Computed values

HSE06 gives InGaS3 in No. 169 (-1.5% uniaxial strain along [0001]) a computed band gap of 3.26 eV. Measurements on unstrained InGaS3 (P61) find a band gap of 2.73 eV (imaging spectroscopic ellipsometry).
HSE06 gives In4AlP3SbAs in Cm (P1 order with 67% unlike pairs) a computed band gap of 1.05 eV.
optB88-vdW predicts that TiWPtSi3 in No. 38 has a computed band gap of 0.00 eV.
PBEsol predicts that Ru2NiAl2 in No. 107 (+2.4% uniaxial strain along [001], other dimensions held) has a computed band gap of 0.00 eV.
LDA predicts that LaZr2Pd2 in No. 139 has a computed band gap of 0.00 eV.
HSE06 predicts that Mn2CrGeS6 in R3 (+1.5% uniaxial strain along [0001]) has a computed band gap of 0.00 eV.
r2SCAN predicts that SnBi2ZrO6 in R3 (+3% shear strain between [0001] and [1-100]) has a computed band gap of 1.88 eV.
HSE06@PBE predicts that CaZnSe2 in No. 122 has a computed band gap of 2.57 eV.